Simulation summary

[PBE] SnGeRhVTe6, 2D sheet, in-plane εxx = εyy = +4.8%: mean nearest-neighbour distance = 2.703 angstrom, thickness between the outermost atoms = 3.177 angstrom, distance from tellurium to the closest atom in its first coordination shell = 2.697 angstrom, maximum first-shell Te–neighbour separation r_max = 2.888 angstrom
[PBEsol] CdF2 [P42/mnm, #136]: E − E(P6222) = -240.5 meV per atom
[PBE] MgSiN2 [R3m, #160], under biaxial strain of -3% in the (0001) plane: lowest zone-center optical phonon frequency (negative if imaginary) = 190.6 cm-1
[PBE] RuNiCu2 [Cm, #8]: volume per atom = 12.3 Å³ per atom
[PBE] wurtzite LiCl: volume per atom = 20.9 Å³ per atom; vs observed: LiCl (Fm-3m): volume = 17.00 Å³/atom (diffraction)
[PET-MAD-S 1.6 (machine-learned potential)] Na2Li2AsBr [R3m, #160]: formation energy per atom = -0.97 eV atom⁻¹
[LDA (VWN)] TaZn2 [Fd-3m, #227], +0.5% [111] uniaxial strain: D(EF) = 0.391 states/eV per atom
[PBE] cubic spinel Ge3N4, -1% [110] uniaxial strain: volume per atom = 10.2 Å³ per atom
[optB88-vdW] IrRh2 [P-3m1, #164], -2.4% (0001) biaxial strain, out-of-plane dimension fixed: calculated E_gap = 0.00 eV
[PBEsol] Ti3NbCo8 [R3m, #160], under biaxial strain of +1.5% in the (11-20) plane: volume per atom = 12.1 Å³ per atom
[PBEsol] Rb2SbNbO6 [Fm-3m]: Poisson's ratio (Hill) = 0.214, aggregate compressional wave velocity VP = 7.405 km/s, isotropic aggregate VS = 4.466 km/s, θD from the mean sound velocity = 625.0 K
[PBEsol] Fe3Pt2 [P4/mmm], spins ferromagnetic: cell parameter a = 2.719 angstrom, unit cell dimension c = 17.61 angstrom, crystallographic density Dx = 14.23 g/cm3, mean nearest-neighbour distance = 2.584 angstrom
[PET-MAD-S 1.6 (machine-learned potential)] AlB4N5 [R3m]: formation energy per atom = -1.17 eV atom⁻¹
[LDA] ordered VW0.5Mo0.5S4 [P-6m2, #187], under biaxial strain of -3% in the (0001) plane: net magnetization = 0.00 μB per atom
[RPBE] TaC [F-43m, #216]: average DOS within approximately ±0.2 eV of the Fermi level = 0.345 states/eV per atom, average vF = 7.143 10⁵ m/s
[PBEsol] Ga2BAl3N6 [P31m], +1% biaxial strain in the (0001) plane: cell parameter a = 5.330 angstrom, unit cell dimension c = 4.874 angstrom, crystallographic density Dx = 4.366 g/cm3, mean nearest-neighbour distance = 1.779 angstrom, distance from gallium to the closest atom in its first coordination shell = 1.950 angstrom, maximum first-shell Ga–neighbour separation r_max = 1.993 angstrom
[r²SCAN] AgAuNi2F6 [Cmcm, #63]: net magnetization = 0.00 μB per atom
[MACE-MPA-0 (machine-learned potential)] Sr2HfRuO6 [P4/mcc, #124], under biaxial strain of +1.2% in the (001) plane: volume per atom = 13.5 Å³ per atom
[SevenNet-l3i5 (machine-learned potential)] LiCu2Al2 [P4/nmm, #129]: formation energy per atom = -0.09 eV atom⁻¹
[r²SCAN] double perovskite Cs2AgInBr6: calculated lowest direct band-gap energy E_dir = 0.552 eV; vs observed: optical gap = 2.36 eV (powder, diffuse reflectance)
[PBEsol] Cs2NaCoF6 [Fm-3m, #225], -1% [111] uniaxial strain: cell parameter a = 8.639 angstrom, crystallographic density Dx = 4.757 g/cm3, mean nearest-neighbour distance = 2.208 angstrom, distance from cobalt to the closest atom in its first coordination shell = 1.945 angstrom, maximum first-shell Co–neighbour separation r_max = 1.945 angstrom, average lateral strain = 0.269 %
[PBEsol] delafossite PtCoO2 (remark: doubtful): average DOS within approximately ±0.2 eV of the Fermi level = 0.196 states/eV per atom
[PBE] BaSnO3 [Imma, #74]: calculated E_gap = 0.45 eV; vs observed: BaSnO3 (perovskite, Pm-3m): band gap = 3.1 eV
[PBE+D3(BJ)] ordered InTe0.375Se0.375S0.25 [Pm, #6], under biaxial strain of +2% in the (001) plane: strain-induced change in total energy = 4.633 meV per atom, mean in-plane stress σ∥ (positive = tensile) = 1.171 GPa
[vdW-DF-cx] ordered Sc0.4In0.2Al0.4N [R-3m, #166], 0% unlike-species pairs, R-3m ordering: calculated E_gap = 1.39 eV
[PBE] V2AgO4 [I41/amd], spins alternating (110) planes: volume per atom = 11.7 Å³ per atom
[MACE-MPA-0 (machine-learned potential)] HfNbTi2O8 [Pmmm, #47]: lowest zone-center optical phonon frequency (negative if imaginary) = -240.3 cm-1
[PBE] PtNi3Si4 [R3, #146] (remark: doubtful: it includes the strain energy of another functional's geometry): formation energy per atom = -0.34 eV atom⁻¹
[PBE] MgSc2Se4, 2D sheet: electron affinity = 4.20 eV
[HSE06@PBE] PbSnSeTe [R3m], at 1 GPa (remark: doubtful: the gap is so narrow that the bands may be crossed or inverted): calculated E_gap = 0.02 eV
[PBEsol] orthorhombic tridymite (SiO2) [C2221, #20], under biaxial strain of -1% in the (001) plane: effective mass of electrons = 0.54 m_e; vs observed: SiO2 (amorphous): electron mass = 0.5 m_e (film, tunnelling effective mass, thermally grown thin oxide, Fowler-Nordheim tunnelling)
[PET-OMat-S (machine-learned potential)] MnRu2Co [Imm2] (remark: without LO-TO splitting): highest optical phonon frequency at Γ = 269 cm-1